DFT results

crystal; space group; case; functional; remark; result; lab value
MgZnO2; P3m1; -; r2SCAN meta-GGA; -; formation energy from the elements -2.30 eV atom⁻¹; -
YLuO₃; P6₃/mmc; uniaxially strained by -2.4% along [0001]; DFT (PBEsol); -; mean ε_trans 0.565 %; -
ordered Mg₃P₀.₅As₁.₅; R3̄m; -; DFT (PBEsol); -; volume 22.9 A^3/atom; -
6H-SiC; P6₃mc; biaxially strained by +1% in the (0001) plane; PET-OMat-S+D3(BJ) (machine-learned potential); -; volume 10.5 A^3/atom; unstrained SiC (6-layer polytype, P63mc): volume = 10.36 Å³/atom (diffraction)
rock salt SrTe; Fm3̄m; biaxially strained by -0.8% in the (001) plane; MACE-MPA-0 (machine-learned potential); -; "strain-induced change in total energy 1.376 meV/atom; average in-plane normal stress (+ tensile, − compressive) -0.743 GPa"; -
TiWN₂; R3̄m; at p = 4 GPa; PET-OMAD-S (machine-learned potential); -; volume 9.5 A^3/atom; -
CuCl; I4₁/amd; -; optB86b-vdW; -; calculated Eg 1.50 eV; CuCl (F-43m): band gap = 3.35 eV (298 K, direct)
Sr₂ZrRuO₆; I4/m; -; SevenNet-0 (machine-learned potential); without LO-TO splitting; top zone-centre optical mode 748 cm^-1; -